Crystal; Symmetry; Case; Method; Remark; Result; measured
α-CuV2O6; P-1; temperature: 300; Boltzmann equation in PET-OMat, on a structure that the potential relaxed and DFT didn't; -; "mean relative phonon linewidth at 300 K (BTE, machine-learning potential) 3.19 %; off-diagonal fraction κ_OD/κ_L at 300 K (phonon Boltzmann transport, MLFF) 9.28 %; four-phonon scattering fraction for heat-carrying phonons at 300 K (BTE, MLIP) 15.4 %; phonon mean free path at 50% cumulative lattice thermal conductivity at 300 K (BTE, machine-learning potential) 5.6 nm"; -
CaCrO4Pr; Cmc2_1; -; HSE06, on the structure from r2SCAN+U, of the electrons alone, at long wavelengths; -; "birefringence Δn 0.031; optical refractive index 2.084"; -
stannite-type Cu2HgSiTe4; -; -; r2SCAN; -; "fraction of the positive contribution to thermal expansion canceled by modes with negative Grüneisen parameters at 300 K (r2SCAN) 4 %; orientationally averaged coefficient of linear thermal expansion α_L at 300 K from fully quasiharmonic r²SCAN calculations 11.5 10⁻⁶/K; adiabatic temperature change with pressure dT_ad/dP (300 K, r2SCAN) 6.84 K/GPa"; -
As2Fe2Sr; I4/mmm; -; r2SCAN; -; volume per atom 20.0 Å^3/atom; volume = 19.04 Å³/atom (diffraction)
SnSb4Se5S2; P-3m1; -; r2SCAN+rVV10; -; incompressibility 38 GPa; -
Y2V2O7; P-1; -; r2SCAN+U; the magnetic order is undecided; "maximum on-site magnetic moment 1.29 μ_B; volume magnetization μ_0M 0.15 T"; -
CaCoLa2O6; P2_1/c; -; HSE06, on the structure from r2SCAN+U, of the electrons alone, at long wavelengths; -; "n_HSE06 2.246; birefringence at the HSE06 level 0.041"; -
ordered Mg0.2Zn0.8Se; P3m1; -; Boltzmann equation in r2SCAN+rVV10; -; "lattice thermal conductivity anisotropy ratio κ_max/κ_min at 300 K (BTE, r2SCAN) 1.56; lowest principal lattice thermal conductivity at 300 K from the phonon Boltzmann equation with r2SCAN force constants 8.97 W/m·K; average frequency-normalised phonon linewidth at 300 K (Boltzmann transport, r2SCAN) 0.92 %; mean κ_lat at T = 300 K obtained by solving the phonon Boltzmann equation with r2SCAN force constants 12.29 W/m·K"; -